At the rVV10 level, C4H6Se in C2/c (remark: without LO-TO splitting) shows a highest Γ-point phonon frequency of 3048 cm⁻¹.
According to HSE06, BaMn2Al2 in I4/mmm (remark: without LO-TO splitting) has a highest Γ-point phonon frequency of 260 cm⁻¹.
According to PET-OMat-S (machine-learned potential), MnFe2Sn3 in Cmmm (remark: without LO-TO splitting) has a highest Γ-point phonon frequency of 244 cm⁻¹.
At the PET-OMAD-S (machine-learned potential) level, LaNa3S3 in R-3 (remark: without LO-TO splitting) shows a highest Γ-point phonon frequency of 262 cm⁻¹.
Experimentally, InSb (F-43m) has a highest zone-centre phonon of 179.5 cm⁻¹ (300 K, THz-TDS and far-FTIR reflectivity). At the r2SCAN level, wurtzite InSb in P63mc (remark: without LO-TO splitting) shows a highest Γ-point phonon frequency of 176 cm⁻¹.
According to PBEsol, CaP4 in P21/c (remark: without LO-TO splitting) has a highest Γ-point phonon frequency of 476 cm⁻¹.
According to MACE-MPA-0 (machine-learned potential), Ti3MnS6 in R-3 (remark: without LO-TO splitting) has a highest Γ-point phonon frequency of 356 cm⁻¹.
At the PBEsol level, Li2Al2SiS6 in Cc (remark: without LO-TO splitting) shows a highest Γ-point phonon frequency of 584 cm⁻¹.
According to PBEsol, Ni6Al5Pb in Cmmm (remark: without LO-TO splitting) has a highest Γ-point phonon frequency of 355 cm⁻¹.
According to PET-MAD-S 1.6 (machine-learned potential), LaInS2 in R-3m (remark: without LO-TO splitting) has a highest Γ-point phonon frequency of 234 cm⁻¹.
At the HSE06 level, InBi in Fm-3m (remark: without LO-TO splitting) shows a highest Γ-point phonon frequency of 89 cm⁻¹.
At the MACE-MPA-0 (machine-learned potential) level, Cs2LiIrO6 in Fm-3m (remark: without LO-TO splitting) shows a highest Γ-point phonon frequency of 683 cm⁻¹.
According to PBEsol, Na5NpO6 in C2/m (+0.75% biaxial strain parallel to (100)) (remark: without LO-TO splitting) has a highest Γ-point phonon frequency of 673 cm⁻¹.
According to SOGGA11, In6PAs5 in C222 (remark: without LO-TO splitting) has a highest Γ-point phonon frequency of 296 cm⁻¹.
At the SevenNet-0 (machine-learned potential) level, ordered BaI1.5Br0.5 in P-3m1 (remark: without LO-TO splitting) shows a highest Γ-point phonon frequency of 106 cm⁻¹.
According to MACE-MPA-0 (machine-learned potential), CsAlTe2 in Immm (remark: without LO-TO splitting) has a highest Γ-point phonon frequency of 319 cm⁻¹.